CsCdH3 (Pm-3m) / LAK / E_f: -0.1 eV/atom
IrCu4Ag (P3m1), uniaxial strain ∥ [11-20]: +3% / HSE06 / mean atomic volume: 14 Å3/atom
Ni8AuInSn2 (P3m1), under an applied pressure of 16 GPa / r2SCAN / density of states within about 0.4 eV of the Fermi energy: 0.696 states/eV per atom
MnAuLi (I4mm), 120° spiral spin structure / PBEsol / average nearest-neighbor distance ⟨dNN⟩: 2.678 Å
MgAl10O16 (R3m), uniaxial strain ∥ [1-100]: -1.6% / GW (G₀W₀@r²SCAN) / calculated band gap: 7.7 eV
KTlI2 (R-3m), under an applied pressure of 6 GPa / vdW-DF-cx (remark: doubtful: it relaxed to a cell whose proportions differ from the given one's by over 8%) / calculated lowest direct band-gap energy E_dir: 3.295 eV
RbLi2BrCl2 (Immm), -1.6% uniaxial strain along [010] / SevenNet-l3i5 (machine-learned potential) / mean atomic volume: 25 Å3/atom
SrBr2 (P63/mmc) / HSE06 / calculated band gap: 4.0 eV
ordered Mg0.6Hg0.4S0.2Te0.8 (R3m) / HSE06 / calculated lowest direct band-gap energy E_dir: 1.200 eV
In3P2Sb (I4/mmm), under an applied pressure of 1 GPa / HSE06 / calculated band gap: 0.0 eV
2H-NbSe2 (P63/mmc) / PBEsol+DMFT (remark: doubtful: a label or description may not fit the structure that was computed) / quasiparticle mass enhancement: 1.205
V3In (P63/mmc) / RPA@r²SCAN / E_f: 0.1 eV/atom
RuZrWN2 (R3m) / RPA@PBEsol (remark: doubtful: it includes the strain energy of another functional's geometry) / E_f: -0.4 eV/atom
La3AsS (P21/m) / PET-MAD-S 1.6 (machine-learned potential) / compression modulus: 57 GPa
La3Al15Ge5O37 (Cc) / r2SCAN (remark: doubtful: the cell isn't fully relaxed) / CBM effective mass: 0.50 m_e
L12 Ni3Sn (Pm-3m), +1% biaxial strain in the (001) plane / HSE06 / calculated band gap: 0.0 eV; vs measured: unstrained Ni3Sn (P63/mmc): band gap = 0 eV (a metal, no gap)